Calculations on YGaScN3 [Cm] with PET-OMAD-S (machine-learned potential) yield a bulk modulus K of 136 GPa.

With PET-OMat-S (machine-learned potential), we obtain for monoclinic Zr3TiSnAl3 [Pm, No. 6] a bulk modulus K of 101 GPa.

With PET-OMat-S (machine-learned potential), we obtain for ZrAg3B2 [P6/mmm] a bulk modulus K of 140 GPa.

With PET-OMat-S (machine-learned potential), we obtain for cubic TiMoCo4 [F-43m, No. 216] a bulk modulus K of 196 GPa.

With PET-MAD-S 1.6 (machine-learned potential), we obtain for θ-tantalum nitride a bulk modulus K of 261 GPa. When it is measured, the bulk modulus is 351 GPa (powder, in situ high-pressure X-ray diffraction).

With PBE+D4, we obtain for trigonal In2AlP2As [P3m1, No. 156] a bulk modulus K of 67 GPa.

With MACE-MPA-0 (machine-learned potential), we obtain for Fe [Fm-3m] a bulk modulus K of 64 GPa. When Fe (Im-3m) is measured, the bulk modulus is 168 GPa (293 K).

Calculations on rhombohedral InGaSe2 [R3m, No. 160] with SevenNet-l3i5+D3(BJ) (machine-learned potential) yield a bulk modulus K of 29 GPa.

With PET-OMat-S (machine-learned potential), we obtain for monoclinic Ta3NbN4 [C2/c, No. 15] a bulk modulus K of 344 GPa.

Calculations on CdZnHf2O6 [R3] with DFT-PBEsol yield a bulk modulus K of 159 GPa.

Calculations on rhombohedral Ru3Cu3Al2 [R-3m, No. 166] with SevenNet-l3i5 (machine-learned potential) yield a bulk modulus K of 163 GPa.

Calculations on NbNiSi [F-43m] with AM05 yield a bulk modulus K of 192 GPa.

With SevenNet-0 (machine-learned potential), we obtain for tetragonal Cs2CuAsF6 [P4/mmm, No. 123] a bulk modulus K of 33 GPa.

Calculations on orthorhombic Pb4SSe2Te [Pmmm, No. 47] with DFT (LDA) yield a bulk modulus K of 58 GPa.

With DFT-PBE, we obtain for orthorhombic MgZnSn4O10 [Amm2, No. 38] a bulk modulus K of 134 GPa.

With PET-OMAD-S (machine-learned potential), we obtain for Ga2Al3N4As [R3m] a bulk modulus K of 142 GPa.

Calculations on SnGe4Si7 [Cm] with GFN1-xTB (tight binding) yield a bulk modulus K of 78 GPa.

With PBE+D3(BJ), we obtain for trigonal Ge2S3Se [P3m1, No. 156] a bulk modulus K of 40 GPa.

Calculations on cubic HfTi3N4 [Pm-3m, No. 221] with DFT-PBEsol yield a bulk modulus K of 293 GPa.

With DFT (LDA), we obtain for orthorhombic CsNO [Amm2, No. 38] a bulk modulus K of 35 GPa.

Calculations on tetragonal MnFeP [P4/nmm, No. 129] with PET-OMat-S (machine-learned potential) yield a bulk modulus K of 157 GPa.

With DFT-PBE, we obtain for cubic lead telluride (PbTe) [Fm-3m, No. 225] (at a pressure of 4 GPa) a bulk modulus K of 56 GPa. Experimentally, PbTe (cubic, Fm-3m) at ambient pressure has a bulk modulus of 41 GPa (293 K, polycrystal average from single-crystal data).

Calculations on LaSc2N3 [P-3m1] (on the lattice of YSc2N3) with DFT-PBEsol yield a bulk modulus K of 234 GPa.

With DFT-PBE, we obtain for γ-yttrium disilicate a bulk modulus K of 132 GPa. In experiments on it, the bulk modulus is 112 GPa (γ, ceramic).